Simulation summary

## GaSb3SeTe5 (space group Pm)
PET-OMat-S+D3(BJ) (machine-learned potential) results
formation energy: -0.17 eV/atom

## Sn2NiAu (space group P-6m2), -3.6% equibiaxial strain in (0001)
PBE results
lattice constant a: 4.009 Å
lattice constant c: 11.36 Å
density: 10.36 g/cm³
mean distance to the nearest neighbour: 2.659 Å
shortest distance from Au to its first shell of neighbours: 2.781 Å
longest distance from Au to its first shell of neighbours: 3.268 Å

## Al2YN3 (space group Immm)
MACE-MPA-0 (machine-learned potential) results
volume: 10.8 Å³/atom

## cubic PbTiO3 (space group Pm-3m), started as Pm-3m
HSE06 results
theoretical smallest direct gap: 2.740 eV

## Fe3Co2Ni7 (space group P-4m2), -1.2% biaxial strain in the (001) plane
PW91 results
net magnetic moment: 1.34 μB/atom

## PbSiO3 (space group Pm-3m), +1.6% biaxial strain in the (111) plane
WC results
hole mass (harmonic mean over directions): 0.501 m_e

## 2H-NbS2, pressurized to 2 GPa
rev-vdW-DF2 results
volume: 18.7 Å³/atom

## inverse perovskite PbBa3O, -0.8% equibiaxial strain in (001)
RPBE results
volume: 35.0 Å³/atom
experimental value: unstrained PbBa3O (Pm-3m): volume 32.54 Å³/atom (diffraction)

## diamond (C), (001)-plane biaxial strain: -1.5%, cell clamped out of plane
PBE+D4 results
static dielectric constant: 5.8
experimental value: unstrained C (Fd-3m): static permittivity 5.7 (roughly)

## PtK2H6 (space group Fm-3m)
PBE results
theoretical band gap: 4.02 eV

## ordered In0.25Ga0.75Te0.25Se0.75 (space group P3m1), (0001)-plane biaxial strain: +3%, cell clamped out of plane
PBE+D3(BJ) results
energy relative to the unstrained cell: 13.28 meV/atom
mean in-plane stress, positive in tension: 2.515 GPa

## NaLiGe2 (space group Imm2)
PET-MAD-S 1.6 (machine-learned potential) results
formation energy: 0.04 eV/atom

## HgZnMgTe3 (space group Imm2), +2% equibiaxial strain in (001)
PBEsol results
mean electron effective mass: 0.07 m_e

## BiLiO3 (space group R-3), at the lattice parameters of LiNbO3
r2SCAN results
theoretical smallest direct gap: 1.986 eV
experimental value: unstrained BiLiO3 (Pccn): optical gap 1.8 eV (diffuse reflectance)

## CsTlTiF6 (space group P3m1)
HSE06 results
theoretical band gap: 5.36 eV

## CuAl5Se8 (space group F-43m)
LDA results
volume: 20.2 Å³/atom

## ZnBe3O4 (space group Amm2), +2.25% [010] uniaxial strain, lateral dimensions fixed
PBE results
mean electron effective mass: 0.46 m_e

## Ge2SSe, sheet, +2% biaxial strain in its plane
HSE06@PBE results
ionization energy: 5.46 eV

## wurtzite InP (space group P63mc)
LDA results
volume: 24.6 Å³/atom
experimental value: InP (F-43m): volume 25.03 Å³/atom (diffraction)

## In2SeS, sheet
PBE results
electron affinity: 3.80 eV

## NiO2, sheet, strained -1.5% along both in-plane axes
WC results
energy relative to the unstrained cell: 5.711 meV/atom
mean in-plane stress, positive in tension: -2.866 N/m

## ordered Sn0.5Si0.5Ge4C (space group Cm), -1.6% equibiaxial strain in (010)
PBEsol results
density of states within about 0.4 eV of the Fermi level: 0.103 states/eV per atom
energy relative to the unstrained cell: 6.186 meV/atom
mean in-plane stress, positive in tension: -3.156 GPa

## PbNiCoS4 (space group Cm)
PBEsol results
volume: 18.7 Å³/atom

## AlKF4 (space group I-4m2), shear strain of +3% between the [100] and [001] directions
PET-OMAD-S (machine-learned potential) results
energy relative to the unstrained cell: 0.323 meV/atom
shear stress: 0.220 GPa

## Cd2FeClBr5 (space group P3m1), -2.25% biaxial strain in the (0001) plane
r2SCAN+rVV10 results
net magnetic moment: 0.44 μB/atom

## Sc3YAl2N6 (space group C2/m)
HSE06 results
theoretical smallest direct gap: 1.514 eV

## Sn6Ni2Co (space group I4/mmm)
PET-OMat-S (machine-learned potential) results
shear modulus (Hill average): 28.92 GPa
Young's modulus (Hill average): 77.32 GPa
elastic constant C11: 116.2 GPa
elastic constant C12: 71.37 GPa
elastic constant C13: 49.79 GPa
elastic constant C33: 136.0 GPa

## 4H-GaSe, +1% [11-20] uniaxial strain, lateral dimensions fixed
LDA results
mean electron effective mass: 0.10 m_e
experimental value: unstrained GaSe (phase not stated): electron mass 0.5 m_e (in the basal plane)

## ordered ZnS0.5Te0.5 (space group P3m1), under uniaxial strain of -1.5% in the [1-100] direction
PET-MAD-S 1.6 (machine-learned potential) results
volume: 23.8 Å³/atom

## SnBi2Te4, sheet
HSE06@PBE results
theoretical smallest direct gap: 1.143 eV

## ReTe2 (space group R3m), pressurized to 1.5 GPa
rev-vdW-DF2 results
volume: 25.1 Å³/atom

## ordered Si0.5Ge0.5 (space group P63/mmc), +2.4% [11-20] uniaxial strain, lateral dimensions fixed
Tersoff (force field) results
energy relative to the unstrained cell: 6.161 meV/atom
uniaxial stress, positive in tension: 3.824 GPa